vdW-DF3-opt1 run on hafnium(IV) selenide (HfSe2) (P6_3mc) finished: volume = 24.9 Å³/atom
r2SCAN run on Ru2AgCu5 (P4/mmm) finished: volume = 12.9 Å³/atom
SCAN+rVV10 run on BaAg2SnS2Te2 (C2) finished: volume = 28.9 Å³/atom
PBEsol run on Li3Sn (Fm-3m), at 3 GPa finished: volume = 15.8 Å³/atom
r2SCAN run on B1 magnesium selenide, -1.5% uniaxial strain along [111] finished: volume = 20.3 Å³/atom
PET-OMat-S (machine-learned potential) run on ZnPd5Al4 (P4/mmm) finished: volume = 14.5 Å³/atom
SevenNet-0 (machine-learned potential) run on InPb (P4/mmm) finished: volume = 30.0 Å³/atom
HSE06 run on Ir4P4TeSe3 (R3) finished: volume = 16.8 Å³/atom
r²SCAN+SOC run on Y4Au3Li (P4/mmm) finished: volume = 23.6 Å³/atom
SG4 run on Zr5ScRu2Pt4 (I4mm) finished: volume = 17.6 Å³/atom
MACE-MPA-0 (machine-learned potential) run on CuMgZnAlTe4 (I-4) finished: volume = 30.3 Å³/atom
PBEsol run on Ti3Mg2 (R-3m) finished: volume = 18.3 Å³/atom
PBEsol run on CaRu2GeAs (I4mm) finished: volume = 17.6 Å³/atom
SevenNet-l3i5 (machine-learned potential) run on CrRh2Sn (I4/mmm), -1% uniaxial strain along [110] finished: volume = 15.3 Å³/atom
PBEsol run on chalcopyrite-type zinc silicon diphosphide, +1% biaxial strain in the (100) plane finished: volume = 18.9 Å³/atom
MS0 run on SnPtGe (F-43m) finished: volume = 20.0 Å³/atom
r2SCAN run on Zr6NiGa2 (P-62m), at 6 GPa finished: volume = 19.0 Å³/atom
LDA run on Al3B2As5 (Imm2) finished: volume = 18.6 Å³/atom
AM05 run on LuAsSSe3 (P1) finished: volume = 23.7 Å³/atom
PET-MAD-S 1.6 (machine-learned potential) run on TaSnSe2 (P-6m2) finished: volume = 23.8 Å³/atom
MACE-MPA-0 (machine-learned potential) run on Sr2PdAl2Ga (P-6m2) finished: volume = 26.3 Å³/atom
HSE06+D3 run on RbTaSBr4 (C2) (remark: doubtful: it relaxed to a cell whose proportions differ from the given one's by over 8%) finished: volume = 33.7 Å³/atom
PBEsol run on PdAuCoSn2 (P3m1) finished: volume = 17.8 Å³/atom
HSE06 run on In2Al2NAs3 (Amm2) finished: volume = 21.7 Å³/atom
PET-OMat-S (machine-learned potential) run on BaPtSeO6 (P312) finished: volume = 15.0 Å³/atom
r2SCAN run on Ca2AgGa (P4/mmm) finished: volume = 24.6 Å³/atom
GFN1-xTB (tight binding) run on PtPb3SeTe3 (R3m) (remark: doubtful: it relaxed to a cell whose proportions differ from the given one's by over 8%) finished: volume = 26.3 Å³/atom
r²SCAN+rVV10 run on delafossite PdCoO2 (R-3m), at 10 GPa finished: volume = 9.7 Å³/atom
optB88-vdW run on bismuth orthotantalate (BiTaO4) (C2) finished: volume = 15.6 Å³/atom [measured: BiTaO4 (Pnna): volume 13.72 Å³/atom (diffraction)]
r2SCAN run on AgCu (Amm2) finished: volume = 16.5 Å³/atom
HISS run on stannite Ag2CoSnS4 finished: volume = 22.9 Å³/atom
r²SCAN+SOC run on Ta2TiCo9 (P-3m1), -1.5% biaxial strain in the (0001) plane finished: volume = 11.2 Å³/atom